| formula | symmetry | case | experiment | method | remark | result |
|---|---|---|---|---|---|---|
| tetragonal IrRhCoAl₃ | P4mm, tetragonal | - | - | PBEsol | - | C13 144.7 GPa; C33 365.4 GPa; C44 135.0 GPa; largest local magnetic moment (spin contribution) 0.303 μB; Poisson's ratio (Voigt–Reuss–Hill average) 0.262; isotropic aggregate VP 6.305 km s⁻¹ |
| trigonal Sr₃TaGa₂O₉ | P3̄m1, trigonal | - | - | r2SCAN | - | lattice parameter a 5.550 Å; c 6.855 Å |
| kesterite CZGeS | I4̄, tetragonal | point defect Sc(Zn), 1 out of 5 | - | LDA | doubtful: the moment doesn't fit the electron count, so bands are partly filled on this k-mesh | total spin moment ms of the cell 0.618 μB; largest local magnetic moment (spin contribution) 0.143 μB |
| tetragonal scandium orthoniobate | I4₁/a, tetragonal | - | ScNbO4 (monoclinic wolframite-type, P2/c): band gap 4.8 eV (powder, UV-vis diffuse reflectance) | DD-RSH-CAM | - | calculated band gap Eg 5.80 eV |
| triclinic RbSeO₄F | P1̄, triclinic | - | - | PBEsol | - | lattice parameter a 5.620 Å; lattice parameter b 6.032 Å; c 7.803 Å; ρ 3.375 g/cm³; average nearest-neighbour interatomic distance 1.763 Å; mean interatomic distance between rubidium and its 9 nearest neighbouring atoms 3.035 Å |
| trigonal Hf₂ZrS₃Se₃ | P31m, trigonal | ultrathin sheet, 1-layer slab | - | rVV10 | - | harmonic mean of the directional hole effective masses 0.212 m₀ |
| NbCo6Al5 | Cmmm | - | - | PBEsol | - | ΔHf -0.54 eV/atom |
| tetragonal ScAuIn₅ | P4/mmm, tetragonal | neutral point defect In(Au), 28-atom host supercell, chemical potentials taken from the elemental phases | - | mBEEF | doubtful: it includes the strain energy of another functional's geometry | formation energy 1.62 eV |